DFT results

| Formula | Space group | Case | Theory | Remark | Theoretical bandgap [eV] | experimental value |
|---|---|---|---|---|---|---|
| ordered Mg₀.₈Hg₀.₂O | #87 | - | TPSSh | - | 1.6 | - |
| AuInTe₂ | #1 | - | HSE06+D3(BJ) | doubtful: this method may have relaxed the cell to another structure than the given one | 0.4 | - |
| CaSb₂SnO₆ | #146 | - | r2SCANh | - | 4.3 | - |
| HfSe₂I₂ | #12 | - | HSE06+D3(BJ) | - | 1.9 | - |
| NiCu₂Zn | #225 | - | LAK | - | 0.0 | - |
| NaMg₂InSe₂S₂ | #42 | - | r2SCAN+D3(BJ) | - | 2.7 | - |
| Hf2ScCu3Al6 | C2/m | - | WC | - | 0.0 | - |
| ordered Al₂Hf₀.₅Zr₀.₅N₂ | #10 | - | r2SCAN+D3(BJ) | - | 0.0 | - |
| ordered In₀.₅Ga₀.₅SeI | #8 | - | DFT-LDA | - | 1.0 | - |
| CeSnO₄ | #123 | - | HSE | - | 2.1 | - |
| BaRh₂GeAs | #107 | +1.5% biaxial strain in the (001) plane | HISS+SOC | - | 0.0 | - |
| CuAuSn | #139 | +1% biaxial strain in the (001) plane | HSE | - | 0.0 | - |
| Cd3Sn2S3Se2 | R3m | at 2 GPa | N12 | - | 0.0 | - |
| ordered LiTlS₀.₅Te₁.₅ | #5 | +1% biaxial strain in the (001) plane | HSE | - | 1.3 | - |
| SrNiSn3 | Fmm2 | - | HSE | - | 0.0 | SrNiSn3 (I4mm): band gap 0 eV (a metal, no gap) |
| ordered Rb₀.₅Na₀.₅ZnAs | #99 | - | HSE | - | 0.8 | - |
| CuAgCdSiS₂Te₂ | #5 | - | GW (G0W0 from HSE06) | - | 1.2 | - |
| PbSe₂ | #140 | - | HSE | - | 0.2 | - |
| ordered In₀.₂₅Ga₀.₇₅P₀.₅As₀.₅ | #160 | - | HISS | - | 1.5 | - |
| MoGeO2 | R-3m | -3% uniaxial strain along [11-20], other dimensions held | WC | - | 0.0 | - |
| wurtzite BeO | P63mc | +5.4% shear strain between [11-20] and [0001] | DD-RSH-CAM | - | 11.5 | unstrained BeO (P63mc): band gap 10.6 eV |
| ordered Sc₀.₅In₀.₂₅Al₀.₂₅N | #12 | -2.4% uniaxial strain along [100] | optB88-vdW | - | 1.5 | - |
| Ba₂CaPbTe₄ | #10 | - | HSE | - | 2.6 | - |
| AgCd2GaTe4 | I-42m | -0.5% biaxial strain in the (001) plane | HSE | - | 1.4 | - |
| Ag₂CdI₄ | #111 | - | HSE | - | 2.9 | - |
| Cr2Ru5Ir | I4/mmm | - | WC | not the ground state; doubtful | 0.0 | - |
| AlBN₂ | #156 | at 2.5 GPa | TPSS | - | 4.2 | - |
| BaAg₂SnS₄ | #23 | - | HSE | - | 1.4 | band gap 1.77 eV (powder, UV-Vis-NIR diffuse reflectance) |
| Zr₃Mo | #65 | on the lattice of Ta3Mo | HSE | - | 0.0 | - |
| CaMg3Se4 | Cm | -1.2% uniaxial strain along [010] | HSE | - | 3.5 | - |
| WPt₂Cu | #47 | - | HISS+SOC | - | 0.0 | - |
| RbCsMgCl₄ | #107 | - | BLYP | - | 4.9 | - |